## Pb₂TiNbSe₆ (#164)
PBE results
remark: without LO-TO splitting
top zone-centre optical mode: 287 1/cm

## tetragonal perovskite BTO, ε_biax = -1% in the (001) plane
r2SCAN results
E_strain: 2.433 meV/atom
mean in-plane stress (negative in compression): -2.874 GPa

## CrVO₄ (chromium orthovanadate) (#109)
SevenNet-0 (machine-learned potential) results
atomic volume: 10.4 Å3/atom
experimental value: CrVO4 (Cmcm): volume 11.38 Å³/atom (diffraction)

## BaPbFeBiO₆ (#216), spins antiparallel between neighbouring (001) planes
LDA results
maximum local spin moment: 2.770 μ_B

## buetschliite (K₂CaC₂O₆)
HSE06@PBE results
calculated minimum vertical band gap: 6.148 eV

## AuCuHgI₄ (#16)
PBE results
mass density: 6.124 g/cm^3
mean distance to the closest neighbouring atom: 2.708 Å
unit-cell edge length a: 6.257 Å
lattice constant b: 6.441 Å
lattice parameter c: 6.519 Å
average Au-site bond length (4 nearest neighbors): 2.837 Å

## ordered Hg₀.₅Zn₀.₅Se (#156), ε_biax = +1% in the (0001) plane
PBEsol results
atomic volume: 25.9 Å3/atom

## SnCuO₂, isolated sheet, +1.6% uniaxial strain along the shortest lattice vector
MS2 results
remark: doubtful
work function: 4.84 eV

## Ge (germanium), isolated sheet
PET-OMat-S (machine-learned potential) results
lowest zone-centre optic mode frequency (negative when imaginary): -113.4 1/cm

## Mn₃HgSTe₃ (#156)
PET-OMat-S (machine-learned potential) results
remark: without LO-TO splitting
top zone-centre optical mode: 288 1/cm

## ErFeNiSi₂ (#119)
MACE-MPA-0 (machine-learned potential) results
remark: without LO-TO splitting
top zone-centre optical mode: 365 1/cm

## PbCdSe₂ (#156)
PBE results
remark: without LO-TO splitting
top zone-centre optical mode: 167 1/cm

## TiRuNbN₃ (#156)
PET-OMat-S (machine-learned potential) results
remark: without LO-TO splitting
top zone-centre optical mode: 582 1/cm

## Sr₃Ni₂Ge₄O₁₄ (#5)
PBE+U results
atomic volume: 13.8 Å3/atom

## YSbTe4 (P-6m2), at 3 GPa
PBE results
calculated band gap: 0.00 eV

## ordered InSe₀.₇₅S₀.₂₅ (#156)
PBE+D3 results
calculated band gap: 0.39 eV